SCAN predicts that tetragonal CaHfNi$_2$ intermetallic (space group P4/mmm, no. 123) has an electronic DOS in a window of about ±0.4 eV centered on the Fermi energy of 0.605 states/eV per atom.

DFT (PBEsol) gives the (11-20) face of hexagonal BCNa (space group P6$_3$/mmc, no. 194) (5.6 Å thick) a surface energy σ of 1.54 J/m².

DFT (PBEsol) gives the (11-20) face of hexagonal rubidium zinc phosphide RbZnP (space group P-6m2, no. 187) (10.1 Å thick) a surface energy σ of 0.49 J/m².

DFT-LDA predicts that the (100) face of monoclinic ordered Cd$_{0.8}$Hg$_{0.2}$O (space group C2/m, no. 12) (9.6 Å thick) (remark: doubtful: it includes the strain energy of another functional's geometry) has a surface energy σ of 1.62 J/m².

r2SCAN+D3(BJ)-ATM gives a gallium dopant on a zinc site (site 1 of 3) in monoclinic magnesium zinc oxide Mg$_2$Zn$_5$O$_7$ (space group C2/m, no. 12) (1/15 substitution) (remark: doubtful) a substitutional energy of 1.08 eV.

HSE06 hybrid DFT gives Na substituting for Ti in CaTi2O4 (space group Cmcm) (1 in 12) an electronic DOS in a window of about ±0.4 eV centered on the Fermi energy of 0.093 states/eV per atom.

MACE-MPA-0 (machine-learned potential) gives orthorhombic Mn$_2$Fe$_{10}$CoNi intermetallic (space group Amm2, no. 38) a heat of formation of 0.06 eV atom⁻¹.

DFT (PBEsol) gives a molybdenum dopant on a silver site in 2H-silver aluminate (1/8 substitution) (remark: doubtful: the moment doesn't fit the electron count, so bands are partly filled on this k-mesh) a total magnetization of the cell of 4.04 μB and a max. atomic spin moment m$_s$ of 2.062 μB.

DFT (PBEsol) gives the (100) surface of SnGeTe2 (space group Fdd2) (19.4 Å film) a surface energy σ of 0.36 J/m².

DFT (PBEsol) gives a tin dopant on a germanium site in monoclinic lanthanum aluminum germanide La$_3$Al$_4$Ge$_2$ (space group C2/m, no. 12) (1/6 substitution) a substitutional energy of 0.32 eV.

r2SCAN+D3(BJ) gives a two-dimensional structure of rhombohedral SbTe$_2$Ti$_2$ (space group R-3m, no. 166) (2L) a cleavage energy of 0.49 J/m².

r2SCAN meta-GGA predicts that Ag substituting for Ru in TbRuGa3 (space group Pm-3m) (1 in 6) (remark: doubtful: the cells may be in different spin or electronic states, so their differences needn't come from the stated change) has a substitutional energy of -0.08 eV.

HSE06 hybrid DFT predicts that Cd substituting for Ga in ZrNbGa (space group I4/mmm) (1 in 10) has a substitutional energy of 2.05 eV.

SCAN+rVV10 predicts that a platinum dopant on a silicon site in hexagonal silica (SiO$_2$) (space group P6$_3$22, no. 182) (1/12 substitution) (remark: doubtful: it includes the strain energy of another functional's geometry) has a substitutional energy of 11.67 eV.

vdW-DF3-opt2 gives a phosphorus dopant on a sulfur site (site 2 of 2) in rhombohedral C$_3$NS$_4$Y$_8$ (space group R-3m, no. 166) (1/8 substitution) (remark: doubtful: it includes the strain energy of another functional's geometry) a substitutional energy of 1.91 eV.

PET-OMAD-S (machine-learned potential) gives the (101) surface of Ti4VGe3 (space group I4/mcm) (11.1 Å film) a surface energy σ of 1.99 J/m².

r2SCAN meta-GGA gives neutral antisite germanium on the vanadium sublattice (site 3 of 4) in orthorhombic vanadium tungsten germanide V$_6$WGe (space group Amm2, no. 38) (32-atom simulation cell, with respect to the elemental phases) a defect formation energy of 0.38 eV.

r2SCAN meta-GGA gives the (010) face of monoclinic Ba$_2$AgCu intermetallic (space group P2$_1$/m, no. 11) (6.9 Å thick) a workfunction of 2.43 eV.

As measured, AlCo2Ti (Fm-3m) has a net moment of 0.185 μB/atom. AM05 gives L21 AlCo$_2$Ti a total magnetic moment per atom of 0.17 Bohr magnetons per atom.

HSE06 hybrid DFT predicts that a tantalum dopant on a niobium site in tetragonal YNb$_2$Pd$_9$ intermetallic (space group P4/mmm, no. 123) (1/8 substitution) has a substitutional energy of -0.25 eV.

HSE03 gives a (10-10) thin film of Fe$_3$Sn intermetallic (film thickness ~9 Å) (remark: doubtful) a workfunction of 4.42 eV.

r2SCAN meta-GGA predicts that the (110) face of tetragonal Sc$_4$CoCu$_3$ intermetallic (space group P4/mmm, no. 123) (8.9 Å thick) (remark: doubtful) has a workfunction of 3.63 eV.

DFT (PBEsol) predicts that Sr2Ag4BiSb3 (space group C222) has an electronic DOS in a window of about ±0.4 eV centered on the Fermi energy of 0.237 states/eV per atom.

HSEsol gives the (100) face of tetragonal Nb$_2$Ni intermetallic (space group I4/mcm, no. 140) (6.2 Å thick) a calculated energy band gap of 0.00 eV.